DFT results

At the r²SCAN level, the (112) surface of CaPtCd [Pnma] shows a surface energy of 0.90 J/m2. According to HSE06, RbSbBrF3 [P-1] has a theoretical least direct gap of 4.92 eV. According to r2SCAN+U, Mn3Cr2Si3O12 garnet has a volume of 10.2 Å³/atom. As measured, it has a volume of 10.22 Å³/atom (diffraction). At the r²SCAN level, LaZnSbO [P4/nmm] shows a theoretical least direct gap of 0.20 eV. At the Boltzmann equation in r2SCAN level, ZnSb4O9 [P2/c, monoclinic] shows a share of the lattice thermal conductivity that is tunnelling between modes at 300 K by the Boltzmann equation in r2SCAN of 12.33 %, a ratio of the lattice thermal conductivity in r2SCAN at 300 K in the best direction to that in the worst of 1.67, a lattice thermal conductivity in r2SCAN at 300 K in the worst direction of 2.69 W/(m K), a mean width of the phonons, as a share of their frequency, in r2SCAN at 300 K of 2.6 % and a mean lattice thermal conductivity at 300 K by the Boltzmann equation in r2SCAN of 3.49 W/(m K). According to HSE06, TiO(SO4) [Pnma] (remark: without LO-TO splitting) has a highest zone-center phonon of 1301 cm-1. At the r2SCANh level, sodalite-type Ca4Al6O12Te shows a formation energy of -3.24 eV/atom. At the r²SCAN level, ZrAgZn(0001) surface [P63/mmc, hexagonal] shows a surface energy of 1.56 J/m2. At the the Bethe-Salpeter equation for an X-ray absorption spectrum (on r2SCAN's bands) level, Na2LiAlF6 [P21/c, monoclinic] (remark: at one of F's 3 sites) shows a cross-section at the first peak of the F K edge by the Bethe-Salpeter equation of 1.35 Mb. At the HSE06 level, Pb3SnTe4 [R-3m, rhombohedral] shows a theoretical least direct gap of 0.89 eV. According to r²SCAN, ZrSnO4 [P2/c, monoclinic] has a density of 6.21 g/cm³, an energy above competing phases of 40 meV/atom and a cohesive energy of 6.15 eV/atom. According to HSE06, Cu2TiSe3 [C2/m, monoclinic] has a theoretical band gap of 0.84 eV. According to r²SCAN, BaPt2Al [Pmmn, orthorhombic] has a magnetic moment of 0.00 μB/atom. At the r²SCAN level, GaAl2P3(010) surface [Cc, monoclinic] shows a surface energy of 0.96 J/m2. At the r²SCAN level, BaZnOTe [P63mc] shows a formation energy of -1.84 eV/atom. At the optB86b-vdW level, trigonal IrTe2 shows a magnetic moment of 0.00 μB/atom. At the r²SCAN level, G-phase Ti6Ni7Al16 shows a density of 4.64 g/cm³, an energy above competing phases of -29 meV/atom, a cohesive energy of 4.68 eV/atom and a states at Fermi level of 0.35 per eV per atom. According to r2SCAN+U, PdSeO4 [C2/c, monoclinic] has a shear modulus of 12 GPa and a Young's modulus of 31 GPa. According to r²SCAN, Ti2InN [P63/mmc] has a spin polarisation of the current, negative for the minority spin of 0.00 %, a lowest plasma frequency of any direction of 3.22 eV, a highest plasma frequency of any direction of 3.38 eV, a resistivity times mean free path of 17.2 10⁻¹⁶ Ω m², a resistivity times mean free path, along the best axis of 15.3 10⁻¹⁶ Ω m² and a resistivity times mean free path, along the worst axis of 18.3 10⁻¹⁶ Ω m². According to r²SCAN, PbNi2InO6 [R3] has a bulk modulus of 167 GPa. At the r²SCAN level, Ta2V3Si [P63/mmc, hexagonal] shows a formation energy of -0.37 eV/atom. At the r²SCAN level, Hf3ZrO8 [P1, triclinic] shows a volume of 11.6 Å³/atom. At the G0W0 from r2SCAN, before the exciton level, Ca3Sn2O7 [Cmc21] shows a theoretical band gap by G0W0, before the exciton of 5.07 eV. According to r²SCAN, La4Ir2Se [R-3m] has a width of the hyperbolic range of photon energy of 0.00 eV, a chroma C* of 11, a lightness L* of 62, a redness a* of 6, a yellowness b* of -9 and a share of sunlight that a flat surface absorbs of 52 %.